Computed values

When MoCrGaC in #164 is calculated with PBEsol, the DOS near E_F (about ±0.2 eV) is 0.761 states/eV per atom, the shear modulus (VRH average) is 106.4 GPa, the E_VRH is 270.6 GPa, the stiffness matrix element C11 is 301.1 GPa, the stiffness matrix element C12 is 96.25 GPa and the stiffness matrix element C13 is 166.4 GPa.

We ran r2SCAN on Cu2CdHfSe4 in I-42m (-1% uniaxial strain along [001]) and found that its V/N is 24 Å³/atom.

When zinc selenide (ZnSe) in #194 is calculated with OFR2, the V/N is 19 Å³/atom. Measurements on ZnSe (F-43m) find a volume of 22.76 Å³/atom (diffraction).

When CrZrN2 in #12 (spins parallel) is calculated with BLYP, the V/N is 11 Å³/atom.

When SrRuSe3 in #62 is calculated with r2SCAN, the theoretical band-gap energy is 0.0 eV.

When silicon pyrophosphate (SiP2O7) in #176 (+1% biaxial strain in the (0001) plane) is calculated with revTPSS, the V/N is 12 Å³/atom. When unstrained SiP2O7 (P21/c) is measured, the volume is 10.88 Å³/atom (diffraction).

When RuAl4Ni5 in #156 is calculated with PET-OMat-S (machine-learned potential), the V/N is 13 Å³/atom.

We ran HSE06 on strontium metatantalate (SrTa2O6) in #12 (+0.5% biaxial strain in the (100) plane) and found that its V/N is 15 Å³/atom. Experiment gives unstrained SrTa2O6 (Pnma) a volume of 13.12 Å³/atom (diffraction).